{"compound": "MnP-type nickel monosilicide", "space_group": "#62", "system": "double counting: fixed, bands: r2scan, kelvin: 600", "method": "r²SCAN+DMFT at 600 K with a fixed double counting, paramagnetic", "paramagnet's gap by DMFT [eV]": 0.0, "mass enhancement by DMFT": 1.10, "paramagnet's largest lasting local moment along one axis by DMFT [μB]": 0.00, "experiment": "NiSi (Pnma): band gap 0 eV (a metal, no gap)"}
{"compound": "MnZrSi", "space_group": "#62", "system": "double counting: fixed, bands: pbesol, kelvin: 600", "method": "PBEsol+DMFT at 600 K with a fixed double counting, paramagnetic", "paramagnet's gap by DMFT [eV]": 0.0, "paramagnet's largest lasting local moment along one axis by DMFT [μB]": 2.30, "largest instantaneous local moment along one axis by DMFT [μB]": 2.89}